{"compound": "HfZr2O3", "space_group": "P-62m", "system": "(10-11) surface", "method": "r²SCAN", "work function φ [eV]": 3.16}
{"compound": "Ag2Be9S10", "space_group": "P-4m2", "method": "r²SCAN", "magnetic moment per atom [Bohr magnetons per atom]": 0.00}
{"compound": "Ca3LaO4", "space_group": "I4_132", "method": "r2SCAN, for the best-conducting or the mean polarisation", "ħω_p of the lowest plasmon (most conductive polarisation or polarisation average) [eV]": 1.97}
{"compound": "KMoF7", "space_group": "R3", "method": "r2SCAN+rVV10", "enthalpy of formation [eV/atom]": -2.87}
{"compound": "TiIn2", "space_group": "P6/mmm", "method": "optB86b-vdW", "maximum local magnetic moment [Bohr magnetons]": 0.77, "saturation magnetic polarisation Js [T]": 0.18, "magnitude of the spin polarisation P at the Fermi energy [%]": 43, "E(lowest non-FM order) − E(FM) [meV per magnetic atom]": 29}
{"compound": "orthorhombic InS", "space_group": "Pnnm", "observed": "volume = 23.29 Å³/atom (diffraction)", "method": "r2SCAN+rVV10", "atomic volume [Å^3/atom]": 23.7}
{"compound": "Cs2Te2S", "space_group": "Pnma", "method": "r2SCAN+rVV10", "mass per unit volume [g/cm^3]": 4.70, "E_coh per atom [eV/atom]": 2.90}
{"compound": "Ca5Ge2N6", "space_group": "C2/m", "method": "HSE06", "theoretical lowest direct bandgap [eV]": 3.39}